Calculated properties

Compound & Symmetry & Case & Functional & Remark & Result & experiment \\
\hline
Au3 Cu5 O4 & #5 & - & PBEsol & - & enthalpy of formation -0.23 eV atom⁻¹ & - \\
Co1 Fe1 Ni1 & #44 & -0.5% strain applied along the [010] axis & PBEsol & - & longest center-to-vertex distance in the Fe coordination polyhedron 2.491 Å; mean transverse strain ε$_{trans}$ 0.204 % & - \\
B1 N2 Sb1 & #187 & - & rev-vdW-DF2 & - & volume 15.7 Å³/atom & - \\
Cd1 Hg2 S3 & #156 & - & HSE06 & - & calculated bandgap 0.90 eV & - \\
Cu3 Pt2 & #194 & - & PET-OMat-S (machine-learned potential) & - & lowest optical phonon frequency at Γ (imaginary shown as negative) 43.18 cm-1 & - \\
bixbyite Y$_2$O$_3$ & - & -1% equibiaxial strain in (001) & PET-OMAD-S (machine-learned potential) & - & E$_{strain}$ 1.999 meV per atom; mean in-plane normal stress in the tension-positive convention -2.191 GPa & - \\
ordered GeS$_{0.5}$Se$_{0.5}$ & #166 & - & SevenNet-l3i5 (machine-learned potential) & - & lowest optical phonon frequency at Γ (imaginary shown as negative) -107.5 cm-1 & - \\
Ni1 Si2 & #225 & at 8 gigapascals & r²SCAN & - & density of states within about 0.2 eV of the Fermi energy 0.262 states/eV per atom; mean Fermi velocity ⟨v$_F$⟩ 6.538 10⁵ m/s & - \\
H6 Na2 S6 Sn1 & - & free-standing 2D crystal & PBE+D3(BJ) & - & IP 5.61 eV & - \\
B2 C1 Lu1 Ni2 & #139 & at 4 gigapascals & optB86b-vdW & - & density of states within about 0.2 eV of the Fermi energy 0.486 states/eV per atom & - \\
ordered Sn$_{0.3}$Ge$_{0.6}$Si$_{0.1}$ & #160 & +1% equibiaxial strain in (0001) & PBEsol & - & density of states within about 0.2 eV of the Fermi energy 0.055 states/eV per atom; E$_{strain}$ 1.923 meV per atom; mean in-plane normal stress in the tension-positive convention 1.298 GPa & - \\
Mo2 Nb1 S8 W1 & #44 & (010) plane strained biaxially by +1%, remaining dimensions unchanged & vdW-DF & - & density of states within about 0.4 eV of the Fermi energy 0.239 states/eV per atom; E$_{strain}$ 2.909 meV per atom; mean in-plane normal stress in the tension-positive convention 2.252 GPa & - \\
Cd3 Pt3 Sn2 & #6 & - & PBEsol & - & volume 19.2 Å³/atom & - \\
ordered W$_{0.5}$Mo$_{0.5}$S$_2$ & #187 & -2.4% equibiaxial strain in (0001) & LDA (VWN) & - & electron effective mass 0.45 m_e & - \\
Cd5 S2 Se4 Zn1 & #156 & - & PBE & doubtful: it includes the strain energy of another functional's geometry & enthalpy of formation -0.62 eV atom⁻¹ & - \\
bcc Ti & - & - & rev-vdW-DF2 & - & volume 16.9 Å³/atom & volume 17.68 Å³/atom (298 K, diffraction) \\
Fe1 Pt1 & #166 & -1% equibiaxial strain in (0001) & PBEsol & not the ground state; doubtful & E$_{strain}$ 4.526 meV per atom & - \\
Mo1 O6 Te1 & #25 & at 12 gigapascals & PET-OMat-S (machine-learned potential) & - & volume 13.1 Å³/atom & - \\
I1 P1 Pb1 Sr1 & #25 & - & PBE+D3(BJ) & - & volume 43.2 Å³/atom & - \\
Al1 N5 Sc2 Y2 & #8 & - & PBEsol & - & average distance from the Al site to its 6 nearest neighbors 2.250 Å & - \\
wurtzite MgS & P63mc & - & PET-OMat-S+D3(BJ) (machine-learned potential) & - & polycrystalline shear modulus in the Voigt-Reuss-Hill approximation 16.39 GPa; Young's modulus E in the Hill approximation 45.06 GPa; Poisson's ratio (Hill) 0.375; polycrystalline longitudinal sound velocity 6.234 km s⁻¹; transverse sound velocity v$_t$ of the polycrystalline aggregate 2.790 km s⁻¹; θ$_D$ from the mean sound velocity 333.3 K & - \\
monoclinic WO$_3$ & #14 & - & PBEsol & - & volume 13.7 Å³/atom & volume 13.22 Å³/atom (diffraction) \\
rhombohedral GaLaO3 & R-3c & +1.2% biaxial strain in the (0001) plane & PET-MAD-S 1.6+D3(BJ) (machine-learned potential) & - & E$_{strain}$ 3.829 meV per atom; mean in-plane normal stress in the tension-positive convention 4.333 GPa & - \\
As2 B1 In1 & #115 & +4.5% equibiaxial strain in (001) & PBE & - & density of states within about 0.2 eV of the Fermi energy 0.052 states/eV per atom; E$_{strain}$ 29.39 meV per atom; mean in-plane normal stress in the tension-positive convention 4.708 GPa & - \\
Co2Al13Pb & Amm2 & - & PBE & - & density of states within about 0.4 eV of the Fermi energy 0.524 states/eV per atom & - \\
Ba3 Lu1 O12 V4 & #166 & - & PBE+U & - & a 11.13 Å; lattice constant c 6.944 Å & - \\
AlPO4 & I-4 & - & MACE-MPA-0 (machine-learned potential) & - & polycrystalline shear modulus in the Voigt-Reuss-Hill approximation 23.53 GPa; Young's modulus E in the Hill approximation 52.55 GPa; elastic stiffness c11 74.69 GPa; elastic stiffness c12 -27.58 GPa; elastic stiffness c13 14.10 GPa; elastic stiffness c33 62.31 GPa & AlPO4 (berlinite, P3121): shear modulus 33 GPa (single crystal, 298 K, isotropic average) \\
Br6 Cs2 Cu1 In1 & #139 & +1.5% equibiaxial strain in (110) & PBE & - & harmonic mean of the directional hole effective masses 0.981 m_e; E$_{strain}$ 1.147 meV per atom; mean in-plane normal stress in the tension-positive convention 0.387 GPa & - \\
O8 Ti3 W1 & #8 & -2.4% equibiaxial strain in (001) & LDA & doubtful: the cell's symmetry or starting geometry may have kept it from a lower structure & lattice constant c 7.801 Å; calculated density 5.766 g/cc; mean nearest-neighbor separation 1.922 Å; distance from oxygen to the closest atom in its first coordination shell 1.890 Å; longest center-to-vertex distance in the O coordination polyhedron 2.181 Å; strain along the (001) plane normal 4.397 % & - \\
RhCu & P-6m2 & - & r²SCAN & - & density of states within about 0.2 eV of the Fermi energy 0.962 states/eV per atom; mean Fermi velocity ⟨v$_F$⟩ 3.961 10⁵ m/s; spin polarization near E$_F$ -45.98 %; highest spin magnetic moment among all atomic sites 0.596 μ_B & - \\
C1 Ge3 Pb1 Si3 & #25 & - & AM05 & - & density of states within about 0.2 eV of the Fermi energy 0.215 states/eV per atom & - \\
Al2 Lu1 O6 Sc1 & #146 & - & MACE-MPA-0+D3(BJ) (machine-learned potential) & - & polycrystalline shear modulus in the Voigt-Reuss-Hill approximation 97.40 GPa; Young's modulus E in the Hill approximation 242.6 GPa; elastic stiffness c11 371.6 GPa; elastic stiffness c12 167.4 GPa; elastic stiffness c13 82.64 GPa; elastic stiffness c33 170.0 GPa & - \\